Computed values

Within r2SCAN+rVV10, Rb$_2$Mg$_2$AsP [P4mm, no. 99] is found to have a formation energy from the elements of -0.81 eV/atom.
Within r2SCAN+rVV10, Y$_3$Bi$_5$Se$_5$S$_7$ [Pm, no. 6] is found to have a formation energy from the elements of -1.13 eV/atom.
Co2CrCl6 [C2/m] was studied in r2SCAN+U+rVV10, where its formation energy from the elements equals -1.14 eV/atom.
Ta$_5$WC$_4$ [P6$_3$/mmc, no. 194] was studied in r2SCAN, where its formation energy from the elements equals -0.51 eV/atom.
TaBeB [Pnma, no. 62] was studied in r2SCAN, where its formation energy from the elements equals -0.55 eV/atom.
covellite CuS [P6$_3$/mmc, no. 194] was studied in PBEsol, where its formation energy from the elements equals -0.23 eV/atom. Experiment gives it a formation enthalpy of -53.1 kJ/mol (covellite, 298.15 K).
Within r2SCAN, Y$_4$N$_3$ [Pm$\bar{3}$m, no. 221] is found to have a formation energy from the elements of -1.58 eV/atom.
Within PBE, Mg$_3$In [R$\bar{3}$m, no. 166] is found to have a formation energy from the elements of -0.08 eV/atom.
Rh2PdSn [Fm-3m] was studied in r2SCAN, where its formation energy from the elements equals -0.27 eV/atom.
Within HSE06, CsSrCrUO$_6$ [F$\bar{4}$3m, no. 216] is found to have a formation energy from the elements of -2.69 eV/atom.
Within r2SCAN, Ag$_2$Ba$_2$MnO$_2$Se$_2$ [I4/mmm, no. 139] is found to have a formation energy from the elements of -1.68 eV/atom.
Rb$_2$BeTiO$_4$ [C222$_1$, no. 20] was studied in r2SCAN, where its formation energy from the elements equals -2.67 eV/atom.
Within r2SCAN, NaNi$_3$AlO$_5$ [P2$_1$/m, no. 11] is found to have a formation energy from the elements of -1.78 eV/atom.
Within r2SCAN, La$_2$Au$_6$Sb$_3$ [R$\bar{3}$m, no. 166] is found to have a formation energy from the elements of -0.58 eV/atom.
Within r2SCAN, NaLiIn [I$\bar{4}$, no. 82] is found to have a formation energy from the elements of -0.22 eV/atom.
Cs$_2$Sb [I4/m, no. 87] was studied in r2SCAN+rVV10, where its formation energy from the elements equals -0.52 eV/atom.
Within r2SCAN, Li$_4$IrO$_5$ [C2/c, no. 15] is found to have a formation energy from the elements of -1.67 eV/atom.
Within r2SCAN, BaSi3 [P63/mmc] is found to have a formation energy from the elements of -0.23 eV/atom.
Ag$_3$SbO$_4$ [P2/c, no. 13] was studied in HSE06, where its formation energy from the elements equals -0.64 eV/atom.
Within r2SCAN, Fe$_2$TiAl [P4/mmm, no. 123] is found to have a formation energy from the elements of -0.26 eV/atom.
La$_2$Hg$_3$Ga [P6/mmm, no. 191] was studied in r2SCAN, where its formation energy from the elements equals -0.60 eV/atom.
MnScTiO$_4$ [C2/c, no. 15] was studied in r2SCAN+U, where its formation energy from the elements equals -3.12 eV/atom.
ReO3-type ScF$_3$ was studied in r2SCAN, where its formation energy from the elements equals -4.26 eV/atom. In experiments on it, the formation enthalpy is -1629 kJ/mol (298.15 K, fluorine calorimetry).
Nb$_2$WBC [Cmcm, no. 63] was studied in r2SCAN, where its formation energy from the elements equals -0.55 eV/atom.